Li2Co3FeO8 in R-3m, #166 | r²SCAN (remark: the magnetic order is undecided) | magnetization M: 0.21 Bohr magnetons per atom
Ca3Mg3Sb4 in R3m | r²SCAN | enthalpy of formation: -0.92 eV atom⁻¹
orthorhombic CsSnBr3 | HSEsol | magnetization M: 0.00 Bohr magnetons per atom
HeNiF3 in Fm-3m, #225 | r2SCAN+U | maximum local magnetic moment: 1.56 μB | saturation magnetic polarisation Js: 0.22 T | E(lowest non-FM order) − E(FM): 27.3 meV per magnetic atom
Mn4Pd5Sn4 in P-43m, #215 | r²SCAN | volumetric mass density: 8.37 g/cc | energy relative to the most stable decomposition products: 6 meV per atom | cohesion energy: 3.99 eV atom⁻¹ | total density of states (TDOS) at EF: 0.54 per eV per atom
CsBeTaO4 in F-43m, #216 | HSE06 | calculated minimum direct energy gap: 5.82 eV
La2NiRhO6 in P21/c, #14 | r2SCAN+U | magnetization M: 0.00 Bohr magnetons per atom
RbAuSe in Cmme, #67 | r2SCAN+rVV10 | V/N: 30.4 Å³/atom [expt.: RbAuSe (Cmcm): volume 31.76 Å³/atom (diffraction)]
RbNaS in P4/nmm, #129 | HSE06 | calculated minimum direct energy gap: 3.55 eV
Na4Ca5Mn2Te9 in I4/mmm | r²SCAN | volumetric mass density: 4.22 g/cc | energy relative to the most stable decomposition products: 51 meV per atom | cohesion energy: 3.47 eV atom⁻¹
CoCr3S6 in R-3, #148 | r²SCAN | enthalpy of formation: -0.87 eV atom⁻¹
Bi2Hf5S13 in C2/m | r2SCAN+rVV10 | enthalpy of formation: -1.41 eV atom⁻¹
K3VS4 in I-43m, #217 | r2SCAN+rVV10 (remark: the crystal is unstable) | decomposition energy for release of solid S: 1.03 eV per S atom
LaAuSb in P63/mmc, #194 | r2SCAN+rVV10 | V/N: 26.6 Å³/atom [expt.: volume 26.13 Å³/atom (295 K, diffraction)]
FeBr3 in Pnnm, #58 | r2SCAN+U+rVV10 | volumetric mass density: 4.75 g/cc | energy relative to the most stable decomposition products: 59 meV per atom [expt.: FeBr3 (phase not stated): density 4.5 g/cm³ (298 K, hexagonal crystals)]
La2Ni8P in Amm2, #38 | r²SCAN (remark: the magnetic order is undecided) | magnetization M: 0.00 Bohr magnetons per atom
HgTe in Pm-3n, #223 | r²SCAN | enthalpy of formation: -0.10 eV atom⁻¹ [expt.: HgTe (F-43m): formation enthalpy -7.6 kcal/mol (298 K)]
ThCN in C2/m, #12 | r²SCAN | V/N: 17.0 Å³/atom
LiTi2Se3 in R-3m, #166 | r²SCAN | volumetric mass density: 4.96 g/cc | energy relative to the most stable decomposition products: 58 meV per atom | cohesion energy: 4.40 eV atom⁻¹ | total density of states (TDOS) at EF: 0.60 per eV per atom
ZrIrTe in P4/nmm | r2SCAN+rVV10 | magnetization M: 0.00 Bohr magnetons per atom
KAs4O6Br in P6/mmm, #191 | DD-r2SCANH with spin-orbit coupling | excess of the smallest direct bandgap over the fundamental bandgap at the DD-r2SCANH level: 0.26 eV
K2BeGe3 in Imm2 | HSE06 | calculated energy gap: 0.36 eV
Mn4CBr4 in I-4, #82 | r2SCAN+rVV10 | magnetization M: 0.00 Bohr magnetons per atom
SrSn2Cl6 in Amm2, #38 | r2SCAN+rVV10 | volumetric mass density: 3.77 g/cc | cohesion energy: 3.65 eV atom⁻¹